DFT results

With PET-OMat-S (machine-learned potential), we obtain for K2TeOF4 (Cmcm, No. 63) (at 1.5 GPa) an atomic volume of 17.8 Å³/atom. Measurements on K2TeOF4 (Cmcm) at ambient pressure find a volume of 17.95 Å³/atom (diffraction).

With PBE+D3(BJ), we obtain for WMoS4 (Pm, No. 6) a frequency of the lowest Γ-point optical mode (negative values denote imaginary frequencies) of 148.9 cm-1, an average high-frequency dielectric constant of 12.40 and a long-wavelength index of refraction (isotropic average) of 3.521.

With HSE06 hybrid DFT, we obtain for a 2D sheet of ZnGe2O3 an electron affinity of 2.37 eV.

With GGA-PBEsol, we obtain for MgZnTe2 (Cm, No. 8) a mean distance d_avg of the 4 nearest atoms from the Te site of 2.712 Å.

With r2SCAN meta-GGA, we obtain for Ti3CN2 (C2/m, No. 12) (Immm ordering) a density of states N(E) averaged over approximately EF ± 0.4 eV of 0.343 states/eV per atom and an energy difference ΔE with respect to the C2/c ordered configuration of 1.563 meV/atom.

With PW91, we obtain for CdMgTe2 (P3m1, No. 156) an atomic volume of 35.8 Å³/atom.

With r2SCAN meta-GGA, we obtain for MoCrSi2 (P2_1, No. 4) (-1.6% biaxial strain parallel to (100)) a lattice parameter a of 4.773 Å, a lattice constant b of 4.658 Å, a c-axis lattice parameter of 4.646 Å, a density of 6.563 g/cm^3, a mean NN distance of 2.350 Å and a shortest Cr nearest-neighbour distance of 2.305 Å.

With LAK, we obtain for MgZn5Te6 (R3) a calculated electronic band gap of 2.16 eV.

With r2SCAN meta-GGA, we obtain for siderite (FeCO3) (-1% biaxial strain parallel to (11-20)) a total magnetic moment per atom of 0.80 Bohr magnetons per atom.

With GGA-PBE, we obtain for Fe6GaSn (P-6m2, No. 187) an atomic volume of 13.1 Å³/atom.

Calculations on Ce2ZrO6 (P-3m1) with HSE06 hybrid DFT yield a calculated min. direct gap of 3.508 eV.

With GGA-PBEsol, we obtain for zinc-blende GeC (F-43m, No. 216) (+1% biaxial strain parallel to (001)) an atomic volume of 12.0 Å³/atom.

Calculations on Cs4ZnHgCl8 (Pm) with r2SCAN+rVV10 (remark: doubtful) yield a reciprocal of the direction-averaged inverse hole effective mass of 1.326 m_e.

Calculations on GaAl7N8 (Pm) with GGA-PBEsol yield a lattice parameter a of 7.371 Å, a lattice constant b of 3.122 Å, a c-axis lattice parameter of 7.373 Å, a density of 3.638 g/cm^3, a mean NN distance of 1.894 Å and a β (conventional cell) of 94.30 deg.

With revPBE, we obtain for Pt5NiSi3 (Amm2) (-3% biaxial strain in the (001) plane) a calculated electronic band gap of 0.00 eV.

Calculations on Mg2GeSiO6 (R3, No. 146) with r2SCAN meta-GGA yield a density of 4.423 g/cm^3, a mean NN distance of 1.848 Å, a lattice parameter a of 4.843 Å, a c-axis lattice parameter of 13.60 Å and a mean distance d_avg of the 6 nearest atoms from the Ge site of 1.901 Å.

Calculations on Sr2TiMoO6 (I4/m, No. 87) with DFT-LDA yield a calculated electronic band gap of 0.00 eV.

With GGA-PBEsol, we obtain for Cu5FBr4 (I4/mmm, No. 139) (at 9 GPa) an atomic volume of 16.1 Å³/atom.

Calculations on PbMgFeH6 (F-43m, No. 216) with GGA-PBEsol yield a formation energy from the elements of -0.04 eV per atom.

Calculations on MgSn5O6 (P4mm, No. 99) (+3% (001) biaxial strain, out-of-plane dimension fixed) with rev-vdW-DF2 yield a calculated electronic band gap of 1.12 eV.

Calculations on CsCl-type CoTi with r2SCAN+rVV10 yield a density of states N(E) averaged over approximately EF ± 0.2 eV of 0.608 states/eV per atom, an average Fermi velocity of 4.142 10⁵ m/s, a spin polarization near the Fermi level of 67.57 %, a Hill-averaged shear modulus GH of 91.23 GPa, an isotropic Young's modulus in the Voigt–Reuss–Hill (VRH) scheme of 231.0 GPa and a c11 of 283.5 GPa. In the lab, CoTi (Pm-3m) shows a shear modulus of 54 GPa, a Young's modulus of 143 GPa and a C11 of 203 GPa (rectangular parallelepiped resonance).

Calculations on BaCdAs2O7 (P-1) (+3% biaxial strain in the (001) plane) with GGA-PBEsol yield an atomic volume of 15.1 Å³/atom.

With PET-OMat-S (machine-learned potential), we obtain for hcp Ti a Hill-averaged shear modulus GH of 60.19 GPa, an isotropic Young's modulus in the Voigt–Reuss–Hill (VRH) scheme of 152.2 GPa and a ΔE vs. FCC of -47.13 meV/atom. When it is measured, the shear modulus is 44.8 GPa (polycrystal, annealed) and the Young's modulus is 103 GPa (298 K, wire).

With MACE-MPA-0 (machine-learned potential), we obtain for SrSnO3 (R-3, No. 148) (uniaxial strain ∥ [0001]: -3%) an atomic volume of 15.0 Å³/atom. Experimentally, unstrained SrSnO3 (Pnma) has a volume of 13.13 Å³/atom (diffraction).